{"formula": "CuAsBr₂I₂", "sg": "P2/m, monoclinic", "case": "external pressure of 1.5 GPa", "xc": "LDA+U", "mean atomic volume [A^3/atom]": 25.5}
{"formula": "RuIr", "sg": "P-6m2, hexagonal", "xc": "GGA-PBE", "mean atomic volume [A^3/atom]": 14.1}
{"formula": "Na₂CoGeO₄", "sg": "P-3m1, trigonal", "xc": "GGA-PBE", "density of states N(E) averaged over approximately EF ± 0.2 eV [states/eV per atom]": 0.384}
{"formula": "Cs2AgYBr6", "sg": "P4/mmm", "xc": "PET-OMat-S (machine-learned potential)", "Hill-averaged shear modulus GH [GPa]": 6.32, "VRH Young's modulus [GPa]": 16.43, "elastic modulus C11 [GPa]": 44.41, "elastic modulus C12 [GPa]": 10.71, "elastic modulus C13 [GPa]": 6.57, "elastic modulus C33 [GPa]": 12.12}
{"formula": "In₃NPAs", "sg": "Cm, monoclinic", "case": "+1.6% [001] uniaxial strain", "xc": "GGA-PBE", "mean atomic volume [A^3/atom]": 23.5}
{"formula": "ZrHfO₄", "sg": "P-4m2, tetragonal", "case": "under biaxial strain of -1% in the (001) plane", "xc": "GGA-PBE", "cell parameter a [Å]": 3.569, "cell parameter along the c axis [Å]": 5.278, "volumetric mass density [g/cm³]": 8.240, "average distance from each atom to its closest neighbor [Å]": 2.062, "shortest bond length from Hf to its first coordination sphere [Å]": 2.056, "d_max from Hf to its first coordination shell [Å]": 2.056}
{"formula": "LaYAl₂O₆", "sg": "R32, rhombohedral", "case": "under biaxial strain of -2% in the (10-10) plane", "xc": "GGA-PBEsol", "remark": "doubtful: the cells may differ in a second way, such as a distortion that only some of them made, so their differences needn't come from the stated change", "shortest bond length from Y to its first coordination sphere [Å]": 2.285, "d_max from Y to its first coordination shell [Å]": 2.309}
{"formula": "LuTlPI", "sg": "R3m", "case": "-3.6% biaxial strain in the (0001) plane", "xc": "PET-OMat-S+D3(BJ) (machine-learned potential)", "mean atomic volume [A^3/atom]": 28.6}
{"formula": "WMo₃S₆Se₂", "sg": "Cm, monoclinic", "case": "external pressure of 2 GPa", "xc": "GGA-PBE", "calculated minimum vertical band gap [eV]": 1.443}
{"formula": "Ca₂SnSb", "sg": "Amm2, orthorhombic", "xc": "LAK", "ΔEf [eV atom⁻¹]": -0.64}
{"formula": "BaCo₂As₂", "sg": "I4/mmm, tetragonal", "case": "under biaxial strain of +1.5% in the (001) plane", "xc": "GGA-PBEsol", "mean atomic volume [A^3/atom]": 18.8}
{"formula": "AuInSn", "sg": "Cm, monoclinic", "case": "under biaxial strain of +3% in the (001) plane", "xc": "GGA-PBEsol", "mean atomic volume [A^3/atom]": 25.2}
{"formula": "ZrMoSiN", "sg": "R3m, rhombohedral", "case": "in the unit cell of ZrNbSiN", "xc": "r²SCAN", "density of states N(E) averaged over approximately EF ± 0.2 eV [states/eV per atom]": 0.701, "mean Fermi speed [10⁵ m/s]": 3.087}
{"formula": "CsNa₂CuTe₂", "sg": "P4mm, tetragonal", "xc": "GGA-PBEsol", "calculated minimum vertical band gap [eV]": 0.498}
{"formula": "B19 TiPd", "sg": "Pmma, orthorhombic", "case": "+3% [010] uniaxial strain", "xc": "r²SCAN", "minimum optical phonon frequency ω_min at the Γ point (imaginary modes negative) [cm⁻¹]": 76.75}
{"formula": "CrAs", "sg": "Pnma", "xc": "GGA-PBEsol", "remark": "doubtful", "density of states N(E) averaged over approximately EF ± 0.2 eV [states/eV per atom]": 0.410}
{"formula": "wurtzite zinc monoxide", "xc": "SevenNet-l3i5 (machine-learned potential)", "remark": "without LO-TO splitting", "top zone-centre optical mode [cm⁻¹]": 512, "experiment": "highest zone-centre phonon 551.7 cm⁻¹ (single crystal, 10 K, inelastic neutron scattering)"}
{"formula": "MgCuPBr", "sg": "P4/mmm, tetragonal", "xc": "PBEsol+D3(BJ)", "calculated band gap [eV]": 0.00}
{"formula": "Li₂MgCd", "sg": "Fm-3m, cubic", "xc": "GGA-PBEsol", "mean atomic volume [A^3/atom]": 17.6}
{"formula": "SnGe", "sg": "R3m, rhombohedral", "case": "under biaxial strain of -0.8% in the (0001) plane", "xc": "PBE+D3", "density of states N(E) averaged over approximately EF ± 0.2 eV [states/eV per atom]": 0.111, "ΔE vs. the undeformed cell [meV/atom]": 1.059, "average of the two in-plane principal stresses (tension taken as positive) [GPa]": -0.708}
{"formula": "GaB₃N₂As₂", "sg": "Pmm2, orthorhombic", "xc": "rVV10", "mean atomic volume [A^3/atom]": 14.7}
{"formula": "NaLiTaNbO₆", "sg": "R3, rhombohedral", "case": "+1.2% [0001] uniaxial strain", "xc": "GGA-PBE", "cell parameter a [Å]": 5.322, "cell parameter along the c axis [Å]": 15.47, "volumetric mass density [g/cm³]": 5.249, "average distance from each atom to its closest neighbor [Å]": 1.974, "shortest bond length from O to its first coordination sphere [Å]": 1.892, "d_max from O to its first coordination shell [Å]": 2.162}
{"formula": "Mn3GeC", "sg": "I4/mcm", "xc": "GGA-PBE", "largest atomic spin magnetic moment [μB]": 2.190}
{"formula": "wolframite-type scandium orthoniobate", "case": "under biaxial strain of -2% in the (001) plane", "xc": "rSCAN", "ΔE vs. the undeformed cell [meV/atom]": 9.755, "average of the two in-plane principal stresses (tension taken as positive) [GPa]": -6.447}
{"formula": "AgCuS₂", "sg": "P2₁/c, monoclinic", "xc": "PBE+D3", "density of states N(E) averaged over approximately EF ± 0.2 eV [states/eV per atom]": 0.395}
{"formula": "InAlP2", "sg": "P-4m2", "case": "-1% biaxial strain in the (001) plane", "xc": "CHGNet 0.3.0+D3(BJ) (machine-learned potential)", "ΔE vs. the undeformed cell [meV/atom]": 0.452, "average of the two in-plane principal stresses (tension taken as positive) [GPa]": -0.344}
{"formula": "SnTaVS6", "case": "sheet", "xc": "LDA", "density of states N(E) averaged over approximately EF ± 0.2 eV [states/eV per atom]": 0.511, "spin polarization P close to the Fermi level [%]": 59.16, "largest atomic spin magnetic moment [μB]": 0.685}
{"formula": "LuTaO4", "sg": "I-4m2", "xc": "r²SCAN", "remark": "doubtful: it includes the strain energy of another functional's geometry", "ΔEf [eV atom⁻¹]": -3.44}
{"formula": "CoFe", "sg": "R-3m", "xc": "GGA-PBE", "volumetric mass density [g/cm³]": 8.398, "average distance from each atom to its closest neighbor [Å]": 2.512, "cell parameter a [Å]": 2.532, "cell parameter along the c axis [Å]": 12.26, "mean Co-site bond distance (CN = 12) [Å]": 2.522, "experiment": "CoFe (phase not stated): density 8031 kg/m³, or 8.031 g/cm³"}
{"formula": "Sc₂MgCdIn₂O₈", "sg": "Pm, monoclinic", "xc": "HSE03", "calculated band gap [eV]": 2.80}
{"formula": "Ga₄As₃P", "sg": "Cm, monoclinic", "case": "(001) plane strained biaxially by -3%, remaining dimensions unchanged", "xc": "LDA", "CBM effective mass [m_e]": 0.15, "experiment": "GaP0.25As0.75 (alloy, F-43m): electron mass 0.15 m_e (5.7e+18 carriers per cm³, 300 K, n-type, reflectivity and Faraday rotation)"}
{"formula": "dinickel boride (Ni₂B)", "sg": "I4/mcm, tetragonal", "xc": "LDA", "volumetric mass density [g/cm³]": 8.568, "average distance from each atom to its closest neighbor [Å]": 2.091, "cell parameter a [Å]": 4.878, "cell parameter along the c axis [Å]": 4.176, "mean Ni-site bond distance (CN = 15) [Å]": 2.422, "experiment": "density 7.9 g/cm³ (CuAl2 type), a = 4.99 Å"}